First-principles data

Li5Sr2Mg2O2F9 (P4mm)
functional: DFT (r2SCAN)
K_0: 84 GPa

ordered Rb0.5K0.5BaTiNbO6 (Pm)
functional: hybrid DFT (HSE06)
calculated E_g: 3.82 eV

CaIrSi (P4/nmm)
functional: DFT (r2SCAN)
rigidity modulus: 58 GPa
Young's modulus of elasticity: 140 GPa

BiRuTe (P21/c), (100) face
functional: r²SCAN+rVV10
surface energy σ: 1.07 J/m2

ordered Zr0.5Ti0.5O2 (P2/c)
functional: r²SCAN+rVV10
rigidity modulus: 92 GPa
Young's modulus of elasticity: 241 GPa
measured: Zr0.5Ti0.5O2 (alloy, Pbcn): Young's modulus = 161 GPa (impulse excitation on ceramics of several porosities)

Sc2Mg3Ga6Al9 (R-3m)
functional: DFT (r2SCAN)
formation energy per atom: -0.19 eV per atom

Cs2AgNbTe4 (C2)
functional: r²SCAN+rVV10
density: 5.19 g/cm3
E_hull (compound itself excluded from the hull): 7 meV atom⁻¹
cohesive energy (E_coh): 3.50 eV per atom

BaCaTaN3 (Cc)
functional: DFT (r2SCAN)
rigidity modulus: 31 GPa
Young's modulus of elasticity: 83 GPa

Sc4Ru3Al (Im-3m), (411) surface
functional: DFT (r2SCAN)
surface energy σ: 1.81 J/m2

CrGeTaN4 (P4122)
functional: DFT (r2SCAN)
formation energy per atom: -0.77 eV per atom

TiNb2 (P21/m), (11-1) surface
functional: r²SCAN+rVV10
vacuum work function: 4.63 eV

RbRhTe2 (R-3m)
functional: r²SCAN+rVV10
formation energy per atom: -0.71 eV per atom

KZr2Ni2Bi2Sb (P3m1)
functional: DFT (r2SCAN)
magnetization M: 0.00 Bohr magnetons per atom

Zn2Mo3O8 (P63mc)
functional: strained cells' stresses (r²SCAN+U)
longitudinal modulus used as AMSET input: 291 GPa

Ca16Si14BAsN32 (P2)
functional: DFT (r2SCAN)
formation energy per atom: -1.34 eV per atom

Ga3BN4 (Cm)
functional: DFT (r2SCAN)
calculated Kane energy at the minimum direct band gap: 2.93 eV

Li2Ti3Pd2AgIn3 (Imm2), (001) face
functional: DFT (r2SCAN)
remark: may be polar
surface energy σ: 1.39 J/m2

Sc3Ga2Al6Ge (C2/m)
functional: DFT (r2SCAN)
magnetization M: 0.00 Bohr magnetons per atom

W3Mn (Fm-3m)
functional: r²SCAN+rVV10
rigidity modulus: 116 GPa
Young's modulus of elasticity: 303 GPa

LiBaBi (Pnma), temperature: 300, mass of: Li, mass: 23.0
functional: Boltzmann equation in PET-MAD, on a structure that the potential relaxed and DFT didn't, with Li's mass set to 23
mean phonon thermal conductivity at 300 K from ML-potential Boltzmann transport with mass substitution on one element: 1.32 W m⁻¹ K⁻¹
largest principal value of the MLIP-BTE lattice thermal conductivity tensor at 300 K after mass substitution on one element: 1.60 W m⁻¹ K⁻¹
lattice thermal conductivity along the least conductive direction at 300 K (BTE, machine-learned potential, atomic mass of one element changed): 1.09 W m⁻¹ K⁻¹
κ_L,max/κ_L,min at 300 K with the mass of one element altered (MLIP, BTE): 1.47
MLIP-BTE mean phonon thermal conductivity κ_ph at 300 K with no isotopic disorder and the atomic mass of one element replaced: 1.32 W m⁻¹ K⁻¹
mean relative phonon linewidth at 300 K (BTE, machine-learning potential, one element's mass changed): 2.33 %

Sc4SiTe3 (P2/c)
functional: isotropic Eliashberg theory in r²SCAN
T_c (iso. Eliashberg, r2SCAN): 0.0 K

WMoTe2Se2 (P-6m2)
functional: HSE06+D3
calculated minimum direct band gap: 1.35 eV
density: 9.20 g/cm3
E_hull (compound itself excluded from the hull): 29 meV atom⁻¹

HfGeC6 (P63mc)
functional: TASK
calculated E_g^dir − E_g (TASK): 0.02 eV

PdPb3Bi2 (P4/nmm)
functional: anisotropic Eliashberg theory in PBEsol
T_c obtained by solving the anisotropic Eliashberg equations: 3.9 K